## Al4GeO8 (No. 12), (001)-oriented surface, film thickness 22.7 Å
DFT-r2SCAN results
mean distance to the nearest neighbour: 1.787 Å
distance between the film's outermost nuclei: 21.82 Å
shortest distance between two atoms: 1.710 Å

## NiIn2 (No. 140)
PET-OMat-S (machine-learned potential) results
elastic constant C44: 21.40 GPa
Poisson's ratio (Hill average): 0.335
longitudinal speed of sound in a polycrystal: 3.191 km/s
transverse speed of sound in a polycrystal: 1.588 km/s
elastic Debye temperature: 198.7 K

## CoPt2NiAl4 (Amm2), Rh substituting for Ni, under +1.5% of biaxial strain in the (001) plane (on the ordered crystal's own axes), 1 in 4
DFT-PBEsol results
lattice constant a: 4.331 Å
lattice constant b: 5.698 Å
lattice constant c: 8.596 Å
mean distance from the doped site to its 14 nearest neighbours: 2.757 Å
change in volume per atom: 0.500 %

## Fe3Sn (No. 194), (0001)-oriented surface, film thickness 4.3 Å
DFT-r2SCAN results
density of states within about 0.2 eV of the Fermi level: 0.804 states/eV per atom
spin polarisation near the Fermi level: -43.51 %
largest spin moment on one atom: 2.855 μB

## ordered Sn0.5Ge0.25Si0.25 (No. 156), neutral Sn vacancy (next to 1 Ge and 3 Sn), 32-atom supercell
PBEsol+D3(BJ) results
density of states within about 0.4 eV of the Fermi level: 0.272 states/eV per atom

## stishovite (silica), (110)-oriented surface, film thickness 15.0 Å
DFT-r2SCAN results
ionization energy: 8.24 eV
measured: SiO2 (amorphous): ionisation energy 9.4 eV

## ordered Hf0.5Ti0.5O2 (No. 7), (010)-oriented surface, film thickness 9.4 Å
vdW-DF-cx results
ionization energy: 7.69 eV

## ordered Mg0.5Zn0.5Se (No. 160), (11-20)-oriented surface, film thickness 4.1 Å
HSE06@PBE results
electron affinity: 3.09 eV

## In2GaAlN4 (No. 82), Sn replacing In (site 2 of 2), 1 of 8 replaced
DFT-PBE results
calculated widest gap near the Fermi level: 0.943 eV
calculated gap between filled and empty levels: 0.000 eV

## BiSbTe3 (R3m)
PET-OMat-S+D3(BJ) (machine-learned potential) results
shear modulus (Hill average): 17.30 GPa
Young's modulus (Hill average): 44.49 GPa
elastic constant C11: 62.51 GPa
elastic constant C12: 18.86 GPa
elastic constant C13: 27.43 GPa
elastic constant C33: 41.89 GPa

## Cd4Zn2Te5S (No. 1)
Stillinger-Weber (force field) results
shear modulus (Hill average): 22.38 GPa
Young's modulus (Hill average): 58.59 GPa
highest zone-centre vibration of the computed cell: 401.9 cm⁻¹
energy of mixing from Cd2ZnTe3 and Cd2ZnS3 in the C2 structure: 17.09 meV/atom
Poisson's ratio (Hill average): 0.309
longitudinal speed of sound in a polycrystal: 3.765 km/s

## BiFe2AlO6 (No. 146), Pb replacing Bi, 1 of 4 replaced
DFT-PBE results
net spin moment of the cell: 3 μB
largest spin moment on one atom: 3.505 μB

## Sc2GaAlN4 (No. 156)
DFT-PBEsol results
volume: 12.5 Å³/atom

## InGaAl2O6 (No. 146)
DFT-PBEsol results
lattice constant a: 5.035 Å
lattice constant c: 13.43 Å

## Cd3S2Se (I-4m2)
Stillinger-Weber (force field) results
volume: 25.8 Å³/atom

## WMo2 (No. 69), (010)-oriented surface, film thickness 8.9 Å
DFT-PBE results
remark: doubtful: it includes the strain energy of another functional's geometry
surface energy: 2.94 J/m2

## VCo2Sn (Fm-3m)
DFT-PBEsol results
density of states within about 0.2 eV of the Fermi level: 1.158 states/eV per atom
mean Fermi velocity: 1.510 10⁵ m/s
spin polarisation near the Fermi level: 50.39 %
largest spin moment on one atom: 1.040 μB

## tin dioxide (SnO2) (No. 154)
DFT (LDA) results
remark: doubtful: it includes the strain energy of another functional's geometry
energy of formation: -1.55 eV/atom
measured: SnO2 (cassiterite, P42/mnm): formation enthalpy -581 kJ/mol (298 K)

## MgSnSiO5 (No. 38)
SevenNet-0 (machine-learned potential) results
volume: 11.6 Å³/atom

## platinum ditelluride (PtTe2) (No. 12)
PBE+D3(BJ) results
lattice constant a: 7.013 Å
lattice constant b: 4.051 Å
lattice constant c: 5.091 Å
density: 10.34 g/cm³
mean distance to the nearest neighbour: 2.704 Å
mean distance from Pt to its 6 nearest neighbours: 2.705 Å
measured: PtTe2 (moncheite, P-3m1): density 10.16 g/cm³

## In3NAs2 (No. 44), (100)-oriented surface, film thickness 8.0 Å
PBE+D3(BJ) results
remark: doubtful: it includes the strain energy of another functional's geometry
surface energy: 0.69 J/m2

## Ga2TeSe (R3m)
DFT (LDA) results
calculated band gap: 0.18 eV
measured: GaTe0.5Se0.5 (alloy, monoclinic, C2/m): band gap 1.8 eV (nanostructure, photoluminescence)

## SnSi2CGe2 (No. 156), (11-20)-oriented surface, film thickness 7.6 Å
HSEsol results
calculated smallest direct gap: 0.490 eV

## ordered Cd0.5Zn0.5Cl2 (No. 12)
DFT (LDA) results
calculated smallest direct gap: 3.494 eV

## SiGe (P-6m2), Ga substituting for Si (next to 4 Si), 1 in 36
DFT-r2SCAN results
remark: doubtful
substitution energy: 0.09 eV

## LaYH6O6 (No. 174), neutral interstitial O, 28-atom simulation cell, with respect to the elemental phases
DFT-PBEsol results
defect formation energy: 0.34 eV

## CaLaCd2 (No. 225), (110)-oriented surface, film thickness 8.1 Å
DFT-PBEsol results
mean distance to the nearest neighbour: 3.238 Å
distance between the film's outermost nuclei: 5.561 Å
shortest distance between two atoms: 3.184 Å

## ordered Mg0.5Cd0.5S (No. 156), (11-20)-oriented surface, film thickness 8.2 Å
revPBE+D3 results
electron affinity: 3.80 eV

## Cd2PI (No. 156), (11-20)-oriented surface, film thickness 4.3 Å
revTPSS results
ionization energy: 5.67 eV

## Y2C2IBr, two-dimensional structure
DFT-PBEsol results
work function: 4.49 eV

## Ag3In2Sn (No. 123), Li replacing Ag (next to 4 Ag and 8 In), 16.7% Li-doped
DFT-PBEsol results
density of states within about 0.4 eV of the Fermi level: 0.322 states/eV per atom

## WP (P-6m2), (11-20) surface, 9.6 Å film
DFT-PBEsol results
surface energy: 2.66 J/m2